Simulation summary

Q: What does r2SCAN0 give for Mg7ZnSc16O32 (space group P-43m)?
A: The ΔHf is -3.59 eV per atom.

Task: estimate the DFT (r2SCAN) result for MgO5Zn4 (space group P3m1).
Answer: ΔHf -1.89 eV per atom

Q: What does DFT (r2SCAN) give for B2CaRh2 (space group I4/mmm)?
A: The ΔHf is -0.63 eV per atom.

Task: estimate the r2SCAN+rVV10 result for Ge2Te3 (space group P-31m).
Answer: ΔHf -0.02 eV per atom

Q: What does HSE06+D3 give for Ga(NO2)(NO3)4 (space group I-4)?
A: The ΔHf is -0.38 eV per atom.

Q: What does DFT (r2SCAN) give for C16MoTa8Tm7 (space group P-1)?
A: The ΔHf is -0.68 eV per atom.

Q: What does DFT (r2SCAN) give for Ge2Na2O7Sn2 (space group P-3)?
A: The ΔHf is -1.77 eV per atom.

Q: What does r2SCAN+rVV10 give for Hg3MgS4 (space group I-42m)?
A: The ΔHf is -0.55 eV per atom.

Task: estimate the hybrid DFT (HSE06) result for Na2Zn2O3 (space group P43212).
Answer: ΔHf -1.46 eV per atom

Task: estimate the DFT (r2SCAN) result for BeZnSi2P4 (space group I-4).
Answer: ΔHf -0.42 eV per atom

Task: estimate the DFT (r2SCAN) result for cupromolybdite (Cu3Mo2O9).
Answer: ΔHf -1.51 eV per atom

Q: What does DFT (r2SCAN) give for As16Be7Ge8Os (space group P1)?
A: The ΔHf is -0.15 eV per atom.

Q: What does DFT (r2SCAN) give for B2ErInO6 (space group R-3)?
A: The ΔHf is -2.84 eV per atom.

Task: estimate the DFT (r2SCAN) result for Ca5Si3 (space group I4/mcm).
Answer: ΔHf -0.56 eV per atom
Measurements on it find a formation enthalpy of -442.4 kJ/mol, or -0.5731 eV/atom (powder, 298 K, Knudsen effusion mass spectrometry and microbalance).

Q: What does DFT (PBEsol) give for MgRu2Sb (space group Fm-3m)?
A: The ΔHf is -0.19 eV per atom.

Task: estimate the r2SCAN+rVV10 result for F6ScTl (space group R-3).
Answer: ΔHf -3.13 eV per atom

Task: estimate the DFT (r2SCAN) result for CrPdTe4 (space group P2/m).
Answer: ΔHf -0.35 eV per atom

Task: estimate the DFT (r2SCAN) result for post-titanite CaGe2O5.
Answer: ΔHf -2.29 eV per atom

Task: estimate the DFT (r2SCAN) result for Ga4Lu3Ni2 (space group P-6).
Answer: ΔHf -0.68 eV per atom

Q: What does HSE06+D3 give for β-Bi2O11Ti4?
A: The ΔHf is -2.63 eV per atom.

Task: estimate the DFT (r2SCAN) result for AgBi2Ca (space group I4/mmm).
Answer: ΔHf -0.42 eV per atom

Task: estimate the r2SCAN+rVV10 result for ClSTi (space group Pmmn).
Answer: ΔHf -1.77 eV per atom

Task: estimate the r2SCANh result for Cu4Te4Zr (space group I-42m).
Answer: ΔHf -0.46 eV per atom

Q: What does DFT (r2SCAN) give for Co5Ga (space group C2/m)?
A: The ΔHf is -0.02 eV per atom.